Within r²SCAN+rVV10, a (100)-oriented surface of CaIn2Pd4 in P42/mnm (slab thickness = 3.9 Å) is found to have a calculated E_gap of 0.00 eV.
Within rVV10, a sheet of LaH2Cl in R-3m (1 layer) is found to have a calculated E_gap of 2.30 eV.
Within DFT (r2SCAN), a (001)-oriented surface of NSc2Zn in Cmcm (slab thickness = 8.8 Å) is found to have a calculated E_gap of 0.00 eV.
A (110)-oriented surface of Ag2GeHgSe2Te2 in Fmm2 (slab thickness = 9.2 Å) was studied in hybrid DFT (HSE06), where its calculated E_gap equals 1.61 eV.
Within hybrid DFT (HSE06), a (001)-oriented surface of Ba2GaSe in Cmcm (slab thickness = 9.1 Å) is found to have a calculated E_gap of 0.00 eV.
OPb in Fm-3m was studied in MVS, where its calculated E_gap equals 0.00 eV. As measured, OPb (α-OPb litharge, tetragonal, P4/nmm) has a band gap of 1.92 eV.
Within DFT (LDA), Al5Co4Ni in P4/mmm is found to have a calculated E_gap of 0.00 eV.
Within PBEsol+DMFT, Fe2P2TaV in Pmn21 is found to have a calculated E_gap of 0.00 eV.
MnFeSe2F2 in Pm was studied in rev-vdW-DF2, where its calculated E_gap equals 0.00 eV.
A (110)-oriented surface of Br4CaLi2 in C2/m (slab thickness = 16.2 Å) was studied in DFT (LDA), where its calculated E_gap equals 4.18 eV.
Mg6Pd2Cu in P-3m1 was studied in r²SCAN+SOC, where its calculated E_gap equals 0.00 eV.
ordered ScSe0.8S0.2 in Immm was studied in hybrid DFT (HSE06), where its calculated E_gap equals 0.00 eV.
A (100)-oriented surface of α-O5V2 (slab thickness = 5.3 Å) was studied in DFT (r2SCAN), where its calculated E_gap equals 2.82 eV. In the lab, bulk O5V2 (Pmmn) shows a band gap of 2.3 eV.
Within HSE06+D3, ordered PtS0.5Se1.5 in Pm is found to have a calculated E_gap of 0.35 eV.
Within hybrid DFT (HSE06), the (001) surface of TlI3 in Pnma (4.8 Å film) is found to have a calculated E_gap of 2.82 eV.
A (100)-oriented surface of AlN5Sc2Y2 in C2/m (slab thickness = 4.7 Å) was studied in hybrid DFT (HSE06), where its calculated E_gap equals 0.00 eV.
Within HSE06+D3(BJ), AuI in C2/m is found to have a calculated E_gap of 2.08 eV.
A (100)-oriented surface of HfSiW in Pnma (slab thickness = 13.8 Å) was studied in DFT (PBEsol), where its calculated E_gap equals 0.00 eV.
Within hybrid DFT (HSE06), a (110)-oriented surface of NiRh5 in P4/mmm (slab thickness = 3.8 Å) is found to have a calculated E_gap of 0.00 eV.
Within TM, ScSeZr in P4/nmm is found to have a calculated E_gap of 0.00 eV.
TiAu2Al in Fm-3m was studied in hybrid DFT (HSE06), where its calculated E_gap equals 0.00 eV.
Ni3Pd5Se8 in C2/m was studied in vdW-DF-cx, where its calculated E_gap equals 0.00 eV.
The (100) surface of Ruddlesden-Popper Sr2TiO4 in I4/mmm (5.8 Å film) was studied in r²SCAN+SOC, where its calculated E_gap equals 2.28 eV. In the lab, bulk Sr2TiO4 (Ruddlesden-Popper n=1 layered perovskite, tetragonal, I4/mmm) shows a band gap of 3.33 eV (powder, UV-Vis diffuse reflectance).
Within DFT (r2SCAN), the (110) surface of Ag3CuAl3 in I4mm (6.3 Å film) is found to have a calculated E_gap of 0.00 eV.
ordered Hf0.5Zr0.5SSe in Cm was studied in rVV10, where its calculated E_gap equals 0.63 eV.
Within DFT (r2SCAN), a (010)-oriented surface of IrTe6V2 in C2/m (slab thickness = 5.9 Å) is found to have a calculated E_gap of 0.00 eV.
Within WC, a (11-20)-oriented surface of AgAl4Co2 in R3m (slab thickness = 5.6 Å) is found to have a calculated E_gap of 0.00 eV.
Within hybrid DFT (HSE06), GeO4V in I41md is found to have a calculated E_gap of 2.76 eV.
Cd8O2SeS5 in Pm was studied in hybrid DFT (HSE06), where its calculated E_gap equals 1.73 eV.
A (100)-oriented surface of AlAuLa in Imm2 (slab thickness = 6.9 Å) was studied in HSE12s, where its calculated E_gap equals 0.00 eV.
ordered FeSi0.25Ge0.75 in Im-3m was studied in DFT (LDA), where its calculated E_gap equals 0.00 eV.
Within hybrid DFT (HSE06), a (110)-oriented surface of AlCo2Ir in P4/mmm (slab thickness = 3.7 Å) is found to have a calculated E_gap of 0.00 eV.